## Mg2ScO3 in Immm
GGA-PBEsol results
logarithmic mean energy of the phonons that couple: 32.1 meV
product of λ and the phonons' mean square energy: 353 meV²

## Ag2PbTeSe2 in Cmc21
HSE06+D3 results
calculated least direct gap: 0.07 eV
density: 6.72 g/cm³
energy above competing phases: 218 meV/atom

## MgAl2Te4 in I-4
phonons at Γ and the response to a field (r2SCAN+rVV10) results
static permittivity, as AMSET was given it: 8.5
polar phonon's effective energy: 34 meV

## (110) Hf2TiO6 surface in Pbcn
r2SCAN+rVV10 results
remark: perhaps lowered by a distortion
surface energy: 1.58 J/m²

## InTeS in P21/c
r2SCAN+rVV10 with independent particles and HSE06's gap, where absorption reaches 1 per μm results
remark: by direct transitions alone, 0.61 eV above the indirect gap
photon energy at which absorption reaches 1 per μm: 1.09 eV

## Mg2SnGeN4 in Pmn2_1
r²SCAN results
volume: 12.7 Å³ per atom

## (114) ScTcSn4 surface in I4/mcm
r²SCAN results
surface energy: 1.02 J/m²

## Ga3AlSb4 in P-43m, temperature: 300, mass of: Sb, mass: 74.9
Boltzmann equation in r2SCAN, with Sb's mass set to 74.9 results
mean lattice thermal conductivity at 300 K by the Boltzmann equation in r2SCAN, with one element's mass changed: 26.94 W/(m K)
lattice thermal conductivity in its best direction at 300 K by the Boltzmann equation in r2SCAN, with one element's mass changed: 26.94 W/(m K)
lattice thermal conductivity in its worst direction at 300 K by the Boltzmann equation in r2SCAN, with one element's mass changed: 26.94 W/(m K)
ratio of the best direction's lattice thermal conductivity to the worst's at 300 K by the Boltzmann equation in r2SCAN, with one element's mass changed: 1.00
mean lattice thermal conductivity with one isotope of each element at 300 K by the Boltzmann equation in r2SCAN, with one element's mass changed: 27.51 W/(m K)
mean width of the phonons, as a share of their frequency, at 300 K by the Boltzmann equation in r2SCAN, with one element's mass changed: 0.52 %

## MgCrSi4O10 in P4/ncc
r2SCAN+U results
remark: the magnetic order is undecided
largest atomic moment: 3.08 μB
magnetisation: 0.00 T
lead of parallel spins over the best other order: 0.0 meV per magnetic atom

## (130) DyFe5B2 surface in Immm
r²SCAN results
surface energy: 2.48 J/m²

## rock-salt magnesium selenide in Fm-3m
r²SCAN results
lattice thermal conductivity along a at 300 K by the Boltzmann equation in r2SCAN: 10.69 W/(m K)
lattice thermal conductivity along b at 300 K by the Boltzmann equation in r2SCAN: 10.69 W/(m K)
lattice thermal conductivity along c at 300 K by the Boltzmann equation in r2SCAN: 10.69 W/(m K)
free path beyond which half of the heat is carried at 300 K by the Boltzmann equation in r2SCAN: 85.4 nm
mean lattice thermal conductivity with one isotope of each element at 300 K by the Boltzmann equation in r2SCAN: 11.05 W/(m K)
share of the heat-carrying phonons' scattering that is by four-phonon collisions at 300 K by the Boltzmann equation in r2SCAN: 20.8 %

## α2-Ti3Ga
GGA-PBEsol results
volume: 15.7 Å³ per atom
observed: volume 16.54 Å³/atom (diffraction)